Calculated properties

rhombohedral Ba3Lu4O9 (No. 146) / DFT-HSE06 / computed lowest direct bandgap 4.99 eV; vs experiment: band gap = 5.64 eV (powder, diffuse reflectance)